First-principles data

Ca2Au2Ga3Al in Cm
functional: r²SCAN
shortest Al nearest-neighbour distance: 2.632 angstrom
first-shell Al bond distance (max.): 2.787 angstrom

Ba1 N2 Si1 in #122
functional: HSE
calculated direct band gap: 3.652 eV
observed: Ba1 N2 Si1 (Cmce): band gap 4.1 eV (powder, diffuse reflectance)

Au5 Pd1 in #123
functional: HISS
density of states N(E) averaged over approximately EF ± 0.2 eV: 0.210 states/eV per atom

La2Y2PtCu3 in Pmm2, Pmm2 order with 75% unlike pairs
functional: r²SCAN
cell length a: 3.926 angstrom
lattice constant b: 4.533 angstrom
unit-cell edge length c: 10.56 angstrom
theoretical density: 7.434 g/cc
average nearest-neighbour interatomic distance: 2.844 angstrom

S8 Ta1 W3 in #187
functional: vdW-DF-C09
remark: doubtful
density of states N(E) averaged over approximately EF ± 0.4 eV: 0.182 states/eV per atom

scandium monoantimonide in #123
functional: WC
density of states N(E) averaged over approximately EF ± 0.2 eV: 1.243 states/eV per atom
avg. Fermi velocity vF: 2.883 10⁵ m/s

Au3Ag4Cu2Sb3 in P3m1
functional: HSE
E_f: 0.14 eV/atom

Br3 I1 in #2, at 1 GPa
functional: LDA
remark: doubtful
average electron effective mass: 0.34 mₑ

Be1 Pb5 S3 Se3 in #156, with the lattice vectors of Hg5BeS3Se3
functional: HSE
calculated energy band gap: 0.95 eV

In3 Ir4 Ti1 in #139
functional: r²SCAN
theoretical density: 14.77 g/cc
average nearest-neighbour interatomic distance: 2.760 angstrom
cell length a: 4.261 angstrom
unit-cell edge length c: 14.38 angstrom
mean distance d_avg of the 12 nearest atoms from the Ir site: 2.863 angstrom

Ag1 Cr4 Mn1 Se8 in #216, -1.6% equibiaxial strain in (001)
functional: v2-sregTM
total magnetic moment per atom: 1.14 μ_B/atom

Sb1 Zr5 in #65
functional: MACE-MPA-0 (machine-learned potential)
remark: doubtful: it relaxed to a cell whose proportions differ from the given one's by over 8%; without LO-TO splitting
top zone-centre optical mode: 150 cm⁻¹

ZrVS3Se in Pm
functional: LDA
total magnetic moment per atom: 0.16 μ_B/atom

Sc2Hg3Sb4 in P-43m, +1.2% uniaxial strain along [110]
functional: PET-MAD-S 1.6 (machine-learned potential)
cell volume per atom: 32.5 Å³ per atom

C3H5N3O8 in #36
functional: r²SCAN+D3(BJ)
calculated direct band gap: 4.110 eV

S3 Se1 Te3 Zn7 in #160
functional: GGA-PBEsol
cell volume per atom: 19.1 Å³ per atom